Computed values

[PBEsol] D019 InSc₃: lowest optical phonon at the zone centre (negative if imaginary) = 87.15 cm⁻¹
[r2SCAN+D3(BJ)] K4SeSO6 in P3m1: mean electronic relative permittivity = 2.483, long-wavelength refractive index (mean over directions) = 1.576, birefringence (extraordinary less ordinary index) = -0.045
[r²SCAN] Cu₃Pt₂Sr in P6/mmm, on the lattice of SrPt2Au3: resistivity times mean free path, ρλ (along c) = 11.02 10⁻¹⁶ Ω m²
[PBEsol] In₂ScCu₃O₆ in C2/m (remark: doubtful: it relaxed to a cell whose proportions differ from the given one's by over 8%): bulk modulus = 137 GPa
[PBEsol] AlCuSeS in Cc: hole mass (harmonic mean over directions) = 0.450 m_e, shear modulus (Hill average) = 32.77 GPa, Young's modulus (Hill average) = 86.72 GPa, highest zone-centre vibration of the computed cell = 424.0 cm⁻¹, energy of mixing from CuAlSe2 and CuAlS2 in the I-42d structure = 4.140 meV/atom, Poisson's ratio (Hill average) = 0.323
[PBEsol] CoTiGe in P6₃/mmc: density of states within about 0.2 eV of the Fermi level = 0.822 states/eV per atom
[SevenNet-l3i5 (machine-learned potential)] B₂NP in R3m, +4.5% biaxial strain in the (10-10) plane, other dimensions held: energy relative to the unstrained cell = 63.73 meV/atom, mean in-plane stress, positive in tension = 24.20 GPa
[PET-OMAD-S (machine-learned potential)] B₃P₂Sb in Imm2: bulk modulus = 137 GPa
[PBEsol] ZnO in P3m1 (remark: without LO-TO splitting): highest zone-center phonon frequency = 539 cm-1; vs experiment: ZnO (P63mc): highest zone-centre phonon = 552 cm⁻¹ (the silent B1 mode, at 10 K, by inelastic neutron scattering, on a single crystal)
[r²SCAN] InKSe in Cmcm: formation energy = -0.7 eV/atom
[HSE06] Ga₂Mg₄BaSi in P4/mmm (remark: without LO-TO splitting): highest zone-center phonon frequency = 284 cm-1
[PBEsol] ZnCuIr₂ in C2/m: lowest optical phonon at the zone centre (negative if imaginary) = 105.1 cm⁻¹
[r²SCAN] Ni₂SiO₄ spinel, +3% biaxial strain in the (111) plane, other dimensions held: net magnetic moment = 0.6 μB/atom
[revTPSS] VTi₂HfN₄ in P3m1: density of states within about 0.2 eV of the Fermi level = 0.504 states/eV per atom
[r2SCAN+D3(BJ)-ATM] orthorhombic CaZrO3 in Pnma (remark: without LO-TO splitting): highest zone-center phonon frequency = 775 cm-1
[HSE06] Pb₄SSeTe₂ in R3m: calculated smallest direct gap = 2.004 eV
[HSE06] AlCuAg₂ in P4mm: formation energy = -0.1 eV/atom
[r²SCAN] InGa2BAs4 in Pm (remark: without LO-TO splitting): highest zone-center phonon frequency = 553 cm-1
[SevenNet-l3i5 (machine-learned potential)] Cs₃PS₃ in R3m: volume = 38 Å³/atom
[r²SCAN] Al₄InSbAs₄ in R3m, -1% biaxial strain in the (11-20) plane: calculated band gap = 1.1 eV
[r²SCAN] PbFeCo₂ in Fm3̄m: density of states within about 0.2 eV of the Fermi level = 0.168 states/eV per atom, mean Fermi velocity = 9.539 10⁵ m/s, spin polarisation near the Fermi level = 80.65 %, largest spin moment on one atom = 3.201 μB
[r²SCAN] In₂Ni₃Se₂ in R3̄m, -1.5% biaxial strain in the (11-20) plane (remark: without LO-TO splitting): highest zone-center phonon frequency = 342 cm-1
[PBEsol] RuMnHf₂ in Fm3̄m: density of states within about 0.2 eV of the Fermi level = 0.822 states/eV per atom, mean Fermi velocity = 3.744 10⁵ m/s, spin polarisation near the Fermi level = -41.45 %, shear modulus (Hill average) = 84.68 GPa, Young's modulus (Hill average) = 221.6 GPa, elastic constant C11 = 350.5 GPa
[PBE0] CuSrSF in P4/nmm: calculated band gap = 3.6 eV; vs experiment: band gap = 3.1 eV